HfSSe, 2D sheet
functional: DFT-HSE06
remark: doubtful
conduction band minimum below the vacuum level: 4.72 eV

CdMgSSe (P3m1), +0.5% uniaxial strain along [1-100]
functional: DFT-PBE
calculated minimum direct energy gap: 1.187 eV

alpha-GaPO4 (P3121)
functional: DFT-PBE
volumetric mass density: 3.353 g/cm^3
mean distance to the closest neighbouring atom: 1.598 Å
cell parameter a: 5.010 Å
c: 11.26 Å
mean bond length between the Ga site and its 4 nearest neighbours: 1.844 Å
observed: density = 3.54 g/cm³ (trigonal (quartz form), X-ray density), a = 4.899, c = 11.034 Å (293 K, diffraction)

NiCu2Al (#10), (001)-plane biaxial strain: -0.5%
functional: DFT (LDA)
D(E) averaged from about 0.2 eV below to about 0.2 eV above EF: 0.443 states/eV per atom
mean Fermi velocity ⟨vF⟩: 5.455 10⁵ m/s

Mg3Al2O6 (R3m)
functional: rigid-ion Morse (force field)
bulk modulus B: 172 GPa

TiSiO4 (#3), (100)-plane biaxial strain: -3%
functional: DFT-PBEsol
distance from O to its farthest first-shell neighbor: 1.812 Å
lattice strain Δd/d0 of the (100) planes: -0.225 %

TiMo (Cmmm)
functional: WC
bulk modulus B: 189 GPa

cerussite (PbCO3) (#62), (001)-plane biaxial strain: +1%
functional: HSE06@PBE
calculated Eg: 4.90 eV
observed: unstrained PbCO3 (Pnma): band gap = 4.4 eV

Se5S (#1), uniaxial [001] strain of +1%
functional: DFT (LDA)
atomic volume: 22.7 Å³ per atom

MgCd2Se3 (#156)
functional: DFT-PBE
remark: doubtful
ε(0): 10.1

defect chalcopyrite CdAl2Te4 (I-4), +1.5% biaxial strain in the (001) plane
functional: RPBE+D3
remark: doubtful
CBM effective mass: 0.25 m₀

MnTe (Cmc21)
functional: optB88-vdW+U
largest on-site spin moment: 4.490 Bohr magnetons
observed: MnTe (NiAs type, P63/mmc): ordered moment = 5 μB (for Mn)

In2PAs (R3m)
functional: DFT-PBE
volumetric mass density: 4.973 g/cm^3
mean distance to the closest neighbouring atom: 2.607 Å
cell parameter a: 4.294 Å
c: 21.05 Å
smallest separation between any indium atom and another atom: 2.584 Å

HfZr3C4 (P4/mmm), +0.5% biaxial strain in the (001) plane
functional: DFT-PBEsol
cell parameter a: 3.308 Å
c: 9.291 Å
volumetric mass density: 8.171 g/cm^3
mean distance to the closest neighbouring atom: 2.315 Å
shortest bond length from C to its first coordination sphere: 2.305 Å
distance from C to its farthest first-shell neighbor: 2.341 Å

CuAl4 (#68)
functional: MACE-MPA-0 (machine-learned potential)
atomic volume: 17.0 Å³ per atom

NbWS4 (P-6m2)
functional: rev-vdW-DF2
formation energy: -1.08 eV/atom

double perovskite Ba2ScNbO6 (#225)
functional: PET-OMat-S (machine-learned potential)
atomic volume: 14.5 Å³ per atom

Li5TaO5 (#12)
functional: DFT-r2SCAN
remark: doubtful: it includes the strain energy of another functional's geometry
formation energy: -2.58 eV/atom

MnCo3 (Pm-3m), on the lattice of IrCo3
functional: PET-OMat-S (machine-learned potential)
lowest zone-center optical phonon frequency (negative if imaginary): 158.5 1/cm

GeBi2Sb2I2 (#166)
functional: rev-vdW-DF2
atomic volume: 33.5 Å³ per atom

Ga2AlN3 (#71), uniaxial [001] strain of -1%
functional: optB88-vdW
CBM effective mass: 0.29 m₀

SiGe3 (P3m1), +1.5% biaxial strain in the (0001) plane, other dimensions held
functional: DFT-PBEsol
strain energy: 5.731 meV atom⁻¹
mean biaxial stress (tension positive): 2.690 GPa

Li2SbNbO6 (#148), uniaxial [11-20] strain of +2%
functional: DFT-PBEsol
cell parameter a: 5.168 Å
c: 13.63 Å
volumetric mass density: 5.074 g/cm^3
mean distance to the closest neighbouring atom: 1.978 Å
shortest bond length from Nb to its first coordination sphere: 1.977 Å
distance from Nb to its farthest first-shell neighbor: 1.989 Å

Al4PAs2Sb (#6)
functional: DFT-PBEsol
calculated Eg: 0.66 eV

bcc V, at 10 GPa
functional: SCAN
atomic volume: 12.7 Å³ per atom
observed: V (Im-3m) at ambient pressure: volume = 13.86 Å³/atom (diffraction)

ordered PbS0.75Se0.25, 2D sheet
functional: DFT-HSE06
calculated minimum direct energy gap: 1.422 eV

cubic CaZrO3
functional: DFT-PBEsol
atomic volume: 13.8 Å³ per atom
observed: volume = 12.99 Å³/atom (diffraction)

Ni2AgAl (#225)
functional: DFT-PBEsol
lowest zone-center optical phonon frequency (negative if imaginary): 172.0 1/cm

TeI2 (P42/mnm), at 2 GPa
functional: PBE+D3(BJ)
cell parameter a: 7.910 Å
c: 3.929 Å
volumetric mass density: 5.153 g/cm^3
mean distance to the closest neighbouring atom: 2.987 Å
shortest bond length from Te to its first coordination sphere: 2.987 Å
distance from Te to its farthest first-shell neighbor: 2.987 Å

In7Te10 (R32), -2.4% biaxial strain in the (11-20) plane
functional: HSE06@PBE
calculated minimum direct energy gap: 1.626 eV

GeTiO4 (#149), under biaxial strain of +1% in the (0001) plane, other dimensions fixed
functional: DFT-r2SCAN
strain energy: -0.024 meV atom⁻¹
mean biaxial stress (tension positive): 0.272 GPa

zinc blende AlAs (#216), (001)-plane biaxial strain: +1%
functional: DFT-PBEsol
lowest zone-center optical phonon frequency (negative if imaginary): 347.1 1/cm